DFT results

In$_3$Cd$_2$RhCe in P$\bar{4}$m2; PET-OMat-S (machine-learned potential); C$_{44}$: 40.48 GPa
Ga$_4$InP$_3$As$_2$ in R3m, uniaxial strain ∥ [0001]: +3%, transverse dimensions constant; DFT (PBE); elastic strain energy: 8.412 meV/atom; uniaxial tensile stress (negative in compression): 3.855 GPa
CdAs$_2$O$_6$ in P$\bar{3}$1m; DFT (PBE); mean atomic volume: 12 Å³/atom [lab value: volume 10.91 Å³/atom (293 K, diffraction)]
V$_2$MgO$_6$ in C2/m, at 10 GPa; DFT (PBE) (remark: without LO-TO splitting); top zone-centre optical mode: 1010 cm^-1 [lab value: V2MgO6 (monoclinic brannerite-type, C2/m) at ambient pressure: highest zone-centre phonon 922 cm⁻¹ (powder, 300 K, Raman)]
GaBP2 in R3m; PBE+D4; mean atomic volume: 16 Å³/atom
Li2SrSnS4 in I-42m, -1.2% uniaxial strain along [100]; PBE+D3(BJ); calculated band gap E$_g$: 2.3 eV [lab value: unstrained Li2SrSnS4 (I-42m): band gap 3.1 eV (powder, optical absorption edge)]
SnGeO4 in Cmmm; PET-MAD-S 1.6 (machine-learned potential); lowest optical-branch frequency at the BZ center (negative for an imaginary mode): 137.1 cm^-1
Hf$_2$CN in P4/mmm; DFT-LDA; D(E) averaged from about 0.4 eV below to about 0.4 eV above E$_F$: 0.225 states/eV per atom
FeInO$_3$ in Pm$\bar{3}$m; SevenNet-0 (machine-learned potential); lowest optical-branch frequency at the BZ center (negative for an imaginary mode): -214.2 cm^-1
Al$_8$P$_7$As in R3; GFN1-xTB (tight binding); incompressibility: 66 GPa
PtSr$_2$O$_2$S$_2$ in Imm2, -0.5% uniaxial strain parallel to [001]; DFT (PBE) (remark: doubtful); D(E) averaged from about 0.2 eV below to about 0.2 eV above E$_F$: 0.136 states/eV per atom
Ru$_3$W in R$\bar{3}$m; PET-OMAD-S (machine-learned potential); C$_{11}$: 459.6 GPa; C$_{12}$: 293.9 GPa; C$_{13}$: 181.2 GPa; C$_{33}$: 542.5 GPa; C$_{44}$: 16.19 GPa